First-principles data

Q: What does DFT-HSE06 give for Ir3PtCoNi [Pm] (1 + 1 superlattice) (remark: doubtful: the cells may be in different spin or electronic states, so their differences needn't come from the stated change)?
A: The spin polarisation near the Fermi level is 1.43 % and the largest spin moment on one atom is 2.396 μB.

Q: What does AM05 give for Ru2BC [P-6m2] ((1,1) superlattice)?
A: The formation energy is 0.03 eV per atom.

Q: What does DFT-r2SCAN give for LiNaTaNbSe6 [Amm2] ((2,2) superlattice)?
A: The mean distance from Nb to its 4 nearest neighbours is 2.417 Å.

Task: estimate the DFT-HSE06 result for MnTe [Fm-3m] (remark: not the ground state; doubtful: it includes the strain energy of another functional's geometry).
Answer: formation energy -0.52 eV per atom
In the lab, MnTe (P63/mmc) shows a formation enthalpy of -111.3 kJ/mol (powder, 298 K, calorimetry).

Q: What does DFT-PBEsol give for Hf3Zr3FeSe2 [P31m] (2 + 2 superlattice)?
A: The formation energy is -0.71 eV per atom.

Task: estimate the DFT-r2SCAN result for TaTi [P-6m2] (1 + 1 superlattice).
Answer: density of states within about 0.4 eV of the Fermi level 1.349 states/eV per atom

Q: What does PBEsol+SOC give for Zr2InAl [Cmmm]?
A: The density of states within about 0.4 eV of the Fermi level is 0.731 states/eV per atom.

Task: estimate the EAM (force field) result for W4Co [I4/m].
Answer: volume 15.3 Å³ per atom